We ran GGA-PBE on MnFePd6 (P4/mmm) and found that its total magnetic moment per atom is 1.09 μ_B/atom.
We ran GGA-PBE on CsPbSnF5 (Fmmm) and found that its electron effective mass is 0.66 m_0.
When CoRu3Ge2Si2 (Pm) is calculated with GGA-PBEsol, the formation energy per atom is -0.41 eV per atom.
When Sn3C2Ge (Cmc21) is calculated with revPBE+D3(BJ), the average DOS within approximately ±0.4 eV of the Fermi level is 0.112 states/eV per atom.
We ran PET-OMAD-S+D3(BJ) (machine-learned potential) on Sc3AlN4 (P4/mmm) (+2.4% strain applied along the [110] axis) (remark: without LO-TO splitting) and found that its highest phonon wavenumber at q = 0 (without LO–TO splitting) is 782 1/cm.
When Ni3Sn2Bi2 (Cm) is calculated with LDA (remark: doubtful: the k-mesh, or the interpolation on it, may be too coarse), the average DOS within approximately ±0.2 eV of the Fermi level is 0.442 states/eV per atom.
When PbH2 (P41212) is calculated with GGA-PBEsol, the atomic volume is 15.9 Å^3/atom.
When Li6NBr3 (Fm-3m) (under 16 GPa) is calculated with GGA-PBEsol (remark: without LO-TO splitting), the highest phonon wavenumber at q = 0 (without LO–TO splitting) is 890 1/cm.
When W3MoO12 (P4/mmm) ([100], [001] shear strain component = +3.38%) is calculated with PET-MAD-S 1.6 (machine-learned potential), the energy relative to the unstrained structure is 3.101 meV atom⁻¹ and the shear stress σ_s is 2.173 GPa.
When Cd2Zn3S3Se2 (R3m) is calculated with Stillinger-Weber (force field), the atomic volume is 23.0 Å^3/atom.
We ran LDA on Rb2SbNbO6 (Fm-3m) (remark: doubtful: it includes the strain energy of another functional's geometry) and found that its formation energy per atom is -2.32 eV per atom.
As measured, BaTiO3 (P4mm) has a volume of 12.85 Å³/atom (diffraction). When tetragonal perovskite BaTiO3 is calculated with GGA-PBE, the atomic volume is 13.5 Å^3/atom.
When Cd2Zn6S6TeSe (Pm) is calculated with PET-OMAD-S (machine-learned potential), the atomic volume is 22.0 Å^3/atom.
We ran GGA-PBEsol on Mn3Fe4Co (C2/m) and found that its average DOS within approximately ±0.2 eV of the Fermi level is 0.978 states/eV per atom, its spin polarization near the Fermi level is 46.45 % and its largest atomic spin magnetic moment is 2.377 Bohr magnetons.
When Si2C3 (I-4m2) is calculated with LDA, the atomic volume is 9.1 Å^3/atom.
We ran GGA-PBEsol on MoTaW2 (Cmm2) and found that its D_calc is 16.70 g/cm³, its mean NN distance is 2.718 Å, its lattice parameter a is 3.171 Å, its lattice parameter b is 4.514 Å, its lattice parameter c is 8.956 Å and its mean bond length between the Mo site and its 14 nearest neighbours is 2.929 Å.
We ran GGA-PBE on NiGaZn2 (P4/mmm) and found that its average DOS within approximately ±0.2 eV of the Fermi level is 0.339 states/eV per atom and its average electron speed at the Fermi level is 7.983 10⁵ m/s.
We ran GGA-PBEsol on ScLuO3 (R-3c) (at the lattice parameters of YLuO3) and found that its hole effective mass (harmonic mean over directions) is 0.792 m_0.
We ran RPBE on BaMnO2S (P4/mmm) and found that its formation energy per atom is -1.54 eV per atom.
When LuGaO3 (P63/mmc) (-2.4% biaxial strain in the (11-20) plane) is calculated with GGA-PBE (remark: doubtful), the theoretical bandgap energy is 2.67 eV.
When Pb3GeSn2 (P3m1) is calculated with GGA-PBEsol, the average DOS within approximately ±0.2 eV of the Fermi level is 0.209 states/eV per atom.
When magnesite (MgCO3) (R-3c) (+3.6% strain applied along the [11-20] axis) is calculated with GW (G0W0@PBE), the theoretical minimum direct band gap is 8.726 eV.
We ran GGA-PBEsol on HfZrTi2O8 (C222) (+1.6% strain applied along the [001] axis) (remark: doubtful) and found that its hole effective mass (harmonic mean over directions) is 2.505 m_0.
When HfTi3S8 (Cm) is calculated with SevenNet-l3i5 (machine-learned potential) (remark: without LO-TO splitting), the highest phonon wavenumber at q = 0 (without LO–TO splitting) is 428 1/cm.
We ran LDA on MoP (P-6m2) (+2.4% strain applied along the [11-20] axis) and found that its average DOS within approximately ±0.2 eV of the Fermi level is 0.429 states/eV per atom and its average electron speed at the Fermi level is 5.792 10⁵ m/s.
When Hf4Se3S5 (P3m1) is calculated with HSE, the theoretical bandgap energy is 1.34 eV.
In experiments on YAg (Pm-3m), the C44 is 37.2 GPa (300 K, experiment quoted from Morris et al. 2004). When CsCl-type YAg is calculated with GGA-PBE, the elastic constant C44 is 34.34 GPa, the ν_H is 0.318, the longitudinal wave speed c_L in a polycrystal is 3.914 km s⁻¹, the transverse sound velocity v_t of the polycrystalline aggregate is 2.023 km s⁻¹ and the Debye temperature (elastic) is 233.2 K.
When Ca2TiMnO6 (P4/mmm) (under 4 GPa) is calculated with LDA (remark: not the ground state), the largest atomic spin magnetic moment is 2.451 Bohr magnetons.
Measurements on SrRuO3 (orthorhombic, Pnma) find a density of 6.484 g/cm³. When SrRuO3 (I4/mcm) is calculated with GGA-PBE, the D_calc is 6.343 g/cm³, the mean NN distance is 2.113 Å, the lattice parameter a is 5.553 Å, the lattice parameter c is 8.037 Å and the mean bond length between the Ru site and its 6 nearest neighbours is 2.002 Å.
When HfTiO4 (Pmn21) (at 2 GPa) is calculated with GGA-PBEsol, the theoretical minimum direct band gap is 2.115 eV.
We ran LDA on Cd4Se3Te (P3m1) and found that its atomic volume is 29.0 Å^3/atom.
We ran LDA on GeSi5N8 (I-4) (+0.8% biaxial strain in the (001) plane) and found that its electron effective mass is 0.63 m_0.